Simulation summary

DFT-r2SCAN gives Ag2ZnSnS4 (I-4) a density ρ of 4.779 g/cc, an average nearest-neighbor distance of 2.402 Å, a lattice parameter a of 5.813 Å, a c-axis length of 10.86 Å and an average nearest-neighbor distance at the 4-coordinate Ag site of 2.555 Å. In experiments on it, the density is 4.822 g/cm³ (pirquitasite, X-ray density, natural mineral) and a = 5.813, c = 10.779 Å (295 K, joint neutron and X-ray powder Rietveld refinement).
DFT-PBE gives ordered WSe₁.₂₅Te₀.₇₅ (P3m1, no. 156) (uniaxial strain ε = -2.25% along [11̄00]) (remark: doubtful: the gap is so narrow that the bands may be inverted) a harmonic mean of the directional hole effective masses of 1.234 m0.
PET-OMat-S (machine-learned potential) predicts that ordered Cd₀.₁₂₅Hg₀.₈₇₅S₀.₇₅Te₀.₂₅ (P3m1, no. 156) has a ΔHf of -0.17 eV per atom.
DFT-PBE gives Ni₅CuPtMn (Pmmm, no. 47) a total magnetic moment per atom of 0.71 μB per atom.
DFT-r2SCAN predicts that tetragonal lanthanum dicarbide (I4/mmm, no. 139) (uniaxial strain ε = -0.8% along [001]) has a volume of 17.0 Å³ per atom. In experiments on unstrained LaC2 (I4/mmm), the volume is 16.95 Å³/atom (diffraction).
DFT-PBEsol gives Mn₂OSe (R3̄m, no. 166) a total magnetic moment per atom of 2.02 μB per atom.
DFT-r2SCAN gives Ti₂BiKO₆ (P4/mmm, no. 123) (pressure: 5 GPa) a volume of 11.6 Å³ per atom.
DFT-HSE06 predicts that In₂AlN₃ (Cc, no. 9) has a computed VBM–CBM gap of 1.79 eV.